{"formula": "rock-salt InAs", "sg": "Fm-3m", "xc": "PET-OMat-S (machine-learned potential)", "remark": "without LO-TO splitting", "top zone-centre optical mode [cm^-1]": 94, "experiment": "InAs (zincblende, F-43m): highest zone-centre phonon = 217.4 cm⁻¹ (300 K, polarized micro-Raman)"}
{"formula": "MgW", "sg": "Cmmm", "case": "(001) in-plane biaxial strain of +1.5%", "xc": "PET-OMAD-S (machine-learned potential)", "remark": "without LO-TO splitting", "top zone-centre optical mode [cm^-1]": 284}
{"formula": "Al4P3As", "sg": "Amm2", "xc": "DFT-r2SCAN", "remark": "without LO-TO splitting", "top zone-centre optical mode [cm^-1]": 432}
{"formula": "AsSbSe3", "sg": "Pnma", "xc": "PET-OMat-S+D3(BJ) (machine-learned potential)", "remark": "without LO-TO splitting", "top zone-centre optical mode [cm^-1]": 238}
{"formula": "GaTe", "case": "two-dimensional crystal, ΔL/L_0 = +3% along the in-plane direction orthogonal to a shortest lattice vector, other dimensions clamped", "xc": "DFT-PBEsol", "remark": "without LO-TO splitting", "top zone-centre optical mode [cm^-1]": 284}
{"formula": "MoSSe", "case": "two-dimensional crystal, in the unit cell of ZrSSe", "xc": "PET-OMAD-S (machine-learned potential)", "remark": "without LO-TO splitting", "top zone-centre optical mode [cm^-1]": 242}
{"formula": "LaH2", "sg": "Fm-3m", "case": "on the lattice of LuH2", "xc": "rev-vdW-DF2", "remark": "without LO-TO splitting", "top zone-centre optical mode [cm^-1]": 1399}
{"formula": "wurtzite InN", "sg": "P63mc", "case": "-1.5% biaxial strain in the (10-10) plane", "xc": "PET-MAD-S 1.6+D3(BJ) (machine-learned potential)", "remark": "without LO-TO splitting", "top zone-centre optical mode [cm^-1]": 589, "experiment": "InN (F-43m): highest zone-centre phonon = 457 cm⁻¹ (film, Raman scattering)"}
{"formula": "Mn2NiZnAl4", "sg": "Pmmm", "xc": "SevenNet-0 (machine-learned potential)", "remark": "without LO-TO splitting", "top zone-centre optical mode [cm^-1]": 381}
{"formula": "Cd2HgS3", "sg": "P3m1", "case": "(0001) in-plane biaxial strain of -1%", "xc": "Stillinger-Weber (force field)", "remark": "without LO-TO splitting", "top zone-centre optical mode [cm^-1]": 381}
{"formula": "NiAl2", "sg": "P-3m1", "xc": "MEAM (force field)", "remark": "without LO-TO splitting", "top zone-centre optical mode [cm^-1]": 314}
{"formula": "NaBiF4", "sg": "R-3m", "xc": "DFT (LDA)", "remark": "without LO-TO splitting", "top zone-centre optical mode [cm^-1]": 443}
{"formula": "HfNiGe", "sg": "P4/nmm", "xc": "MACE-MPA-0 (machine-learned potential)", "remark": "without LO-TO splitting", "top zone-centre optical mode [cm^-1]": 226}
{"formula": "SnSi3C4", "sg": "P-43m", "case": "-1.6% uniaxial strain along [111]", "xc": "DFT-r2SCAN", "remark": "without LO-TO splitting", "top zone-centre optical mode [cm^-1]": 819}
{"formula": "rock-salt PbTe", "xc": "DFT-PBE", "remark": "without LO-TO splitting", "top zone-centre optical mode [cm^-1]": 27, "experiment": "highest zone-centre phonon = 18 cm⁻¹ (rock salt, 5 K, optical spectroscopy)"}
{"formula": "GaAlN2", "sg": "P4/mmm", "xc": "PET-OMat-S (machine-learned potential)", "remark": "without LO-TO splitting", "top zone-centre optical mode [cm^-1]": 628}
{"formula": "lonsdaleite Si", "case": "uniaxially strained by +1% along [1-100]", "xc": "SCC-DFTB (tight binding)", "remark": "without LO-TO splitting", "top zone-centre optical mode [cm^-1]": 507, "experiment": "unstrained Si (4-layer polytype, P63/mmc): highest zone-centre phonon = 516 cm⁻¹ (powder, Raman at room temperature)"}
{"formula": "Sb2SeTe2", "case": "two-dimensional crystal, both in-plane lattice constants changed by -0.5%", "xc": "DFT-PBE", "remark": "without LO-TO splitting", "top zone-centre optical mode [cm^-1]": 180}
{"formula": "La4SbAs3", "sg": "Pm-3m", "xc": "AM05", "remark": "without LO-TO splitting", "top zone-centre optical mode [cm^-1]": 162}
{"formula": "KLaZr2O6", "sg": "Amm2", "xc": "MACE-MPA-0 (machine-learned potential)", "remark": "without LO-TO splitting", "top zone-centre optical mode [cm^-1]": 753}
{"formula": "TiSiO4", "sg": "Cmmm", "xc": "SevenNet-l3i5 (machine-learned potential)", "remark": "without LO-TO splitting", "top zone-centre optical mode [cm^-1]": 794}
{"formula": "Sb2SSeTe", "sg": "R3m", "case": "+1.5% biaxial strain in the (0001) plane", "xc": "PBE+D3(BJ)", "remark": "without LO-TO splitting", "top zone-centre optical mode [cm^-1]": 221}
{"formula": "TiSi2C3", "sg": "P6_3mc", "xc": "PET-MAD-S 1.6 (machine-learned potential)", "remark": "without LO-TO splitting", "top zone-centre optical mode [cm^-1]": 865}
{"formula": "β-Si3N4", "sg": "P63/m", "case": "-1.2% biaxial strain in the (0001) plane", "xc": "DFT-PBEsol", "remark": "without LO-TO splitting", "top zone-centre optical mode [cm^-1]": 1060, "experiment": "unstrained Si3N4 (P63/m): highest zone-centre phonon = 1047 cm⁻¹ (Raman)"}
{"formula": "Cu3BiP2Cl2", "sg": "Fmm2", "xc": "PET-OMAD-S (machine-learned potential)", "remark": "without LO-TO splitting", "top zone-centre optical mode [cm^-1]": 426}
{"formula": "CdZnSSe", "sg": "P3m1", "case": "+2% (0001) biaxial strain, out-of-plane dimension fixed", "xc": "PET-OMat-S (machine-learned potential)", "remark": "without LO-TO splitting", "top zone-centre optical mode [cm^-1]": 250}
{"formula": "CdHgPCl", "sg": "Pmm2", "case": "(010) in-plane biaxial strain of +2.4%", "xc": "DFT-PBE", "remark": "without LO-TO splitting", "top zone-centre optical mode [cm^-1]": 363}
{"formula": "Sr2HfPbO6", "sg": "P4/mmm", "xc": "SevenNet-0 (machine-learned potential)", "remark": "without LO-TO splitting", "top zone-centre optical mode [cm^-1]": 740}
{"formula": "Ti2TaMoAl12", "sg": "P4/mmm", "xc": "PET-OMat-S (machine-learned potential)", "remark": "without LO-TO splitting", "top zone-centre optical mode [cm^-1]": 360}
{"formula": "CaPbAl4Se8", "sg": "P422", "xc": "PET-MAD-S 1.6 (machine-learned potential)", "remark": "without LO-TO splitting", "top zone-centre optical mode [cm^-1]": 446}
{"formula": "RuSe2", "sg": "Pa-3", "xc": "SevenNet-l3i5 (machine-learned potential)", "remark": "without LO-TO splitting", "top zone-centre optical mode [cm^-1]": 252}
{"formula": "alpha-PtO2", "sg": "P-3m1", "case": "(0001) in-plane biaxial strain of +1.2%", "xc": "DFT (LDA)", "remark": "without LO-TO splitting", "top zone-centre optical mode [cm^-1]": 565, "experiment": "unstrained PtO2 (α, P-3m1): highest zone-centre phonon = 560 cm⁻¹ (Eg, highest of Raman-active modes only, Raman scattering)"}